Computed values

Compound  Symmetry  System  measured  Theory  Remark  Result
Ba4CdTe5  I4/mmm  on the lattice of Ba4SrTe5  -  DD-RSH-CAM  -  calculated energy band gap 1.48 eV
Ba₂STe  R3̄m, rhombohedral  -  -  r²SCAN  -  cell parameter a 4.751 Å; lattice parameter c 23.46 Å; mass per unit volume 4.719 g cm⁻³; average distance from each atom to its closest neighbor 3.320 Å; shortest interatomic distance involving Ba 3.268 Å
Li₂CdI₄  P4̄2m, tetragonal  +2.4% biaxial strain in the (001) plane  -  r²SCAN+D3(BJ)-ATM  without LO-TO splitting  highest-frequency Γ mode without LO–TO splitting 308 1/cm
Ba2Ca4P2SbAs  I4mm  -  -  LDA  -  cell volume per atom 34.8 Å3/atom
ScRhCuMg  F4̄3m, cubic  -  -  r²SCAN  doubtful: two programs disagree under PBEsol  electron-phonon resistivity at 300 K 15.8 micro-ohm cm
CoPt8  I4/mmm  at 10 GPa  -  HSEsol  -  cell volume per atom 14.1 Å3/atom
Au₃TaSSe₃  R3m, rhombohedral  -  -  r²SCAN  doubtful  mean electronic dielectric constant ε_∞ 7.255; n_∞ (orientational average) 2.693
Sn2TiS3Se3  P3m1  -  -  rVV10  -  cell volume per atom 24.0 Å3/atom
AgLaCoAl₂  P4/mmm, tetragonal  on the lattice of MgLaCoAl2  -  HSE06  -  net spin moment 0.28 Bohr magnetons per atom
PbSi6C7  I-4m2  -  -  r²SCAN  -  mass per unit volume 4.837 g cm⁻³; average distance from each atom to its closest neighbor 1.920 Å; cell parameter a 3.159 Å; lattice parameter c 31.63 Å; average Pb-site bond length (4 nearest neighbors) 2.206 Å
PGaO₂S  P4mm, tetragonal  -  -  WC  -  calculated energy band gap 0.39 eV
MgBeGeSiAs₄  I4̄, tetragonal  -  -  HSE03  -  lowest Γ-point phonon frequency excluding acoustic modes (imaginary reported as negative) 94.35 1/cm
B2 CaPd  -  -  -  PET-OMAD-S (machine-learned potential)  -  G_VRH 18.71 GPa; polycrystalline Young's modulus (Hill) 50.82 GPa; c11 72.58 GPa; c12 53.20 GPa; c44 29.01 GPa; Poisson's ratio (Hill) 0.358
Co5Ga  Cmmm  -  -  optB88-vdW  -  net spin moment 1.08 Bohr magnetons per atom
YGe₂  P2₁/m, monoclinic  -  -  vdW-DF3-opt1  doubtful  electronic density of states near the Fermi level (within about 0.4 eV) 0.412 states/eV per atom
In₄LaY  F4̄3m, cubic  -  -  mBEEF  -  ΔE_f -0.55 eV atom⁻¹
ZrSe₂  R3̄m, rhombohedral  -  ZrSe2 (P-3m1): smallest direct gap 1.61 eV  sX-LDA  -  calculated E_g (direct) 1.596 eV
BeZnS₂  Pmc2₁, orthorhombic  -  -  PBEsol  -  K_0 87 GPa
BaScS₂F  P4/mmm, tetragonal  -  -  r²SCAN  -  calculated energy band gap 1.63 eV
MnFe₂Al₃  Cmmm, orthorhombic  -  -  PBEsol  -  net spin moment 0.00 Bohr magnetons per atom
Tl₂AgRhH₆  P3̄m1, trigonal  -  -  PBEsol  -  cell volume per atom 13.2 Å3/atom
tetragonal SiS₂  -  -0.5% uniaxial strain along [100]  -  PBEsol  -  lowest Γ-point phonon frequency excluding acoustic modes (imaginary reported as negative) 114.8 1/cm
LaYSn₂  P4/mmm, tetragonal  -  -  HSE06  -  cell volume per atom 28.6 Å3/atom
TiNbWN₃  P6̄, hexagonal  -  -  HSE06  -  calculated energy band gap 0.00 eV
WMoPt₂Al₄  Pmmm, orthorhombic  -  -  r²SCAN  -  mass per unit volume 10.85 g cm⁻³; average distance from each atom to its closest neighbor 2.642 Å; cell parameter a 3.717 Å; b lattice parameter 3.747 Å; lattice parameter c 8.549 Å; average W-site bond length (12 nearest neighbors) 2.750 Å
Mg₂SnGeN₄  Pmn2₁, orthorhombic  -1% uniaxial strain along [100]  -  HSE06  -  cell volume per atom 12.6 Å3/atom
2H-MoTe₂  -  -  band gap 1.04 eV (unstrained, layered flake in photodetector)  MVS  -  calculated energy band gap 0.89 eV
Mn4FeGa  C2/m  -  -  HSEsol  -  calculated energy band gap 0.00 eV
LaSbO3  R3m  -  -  AM05  -  electron band mass 0.92 m0
BaIrRhC₂  I4̄m2, tetragonal  on the lattice of BaIrRhB2  -  HSE06  -  electronic density of states near the Fermi level (within about 0.2 eV) 0.160 states/eV per atom
LaRuSn₃  I4mm, tetragonal  -  -  HSE06  doubtful: it includes the strain energy of another functional's geometry  ΔE_f -0.58 eV atom⁻¹
In₂GaP₂Sb  I4̄m2, tetragonal  at 1 GPa  -  HSE06  -  calculated E_g (direct) 0.869 eV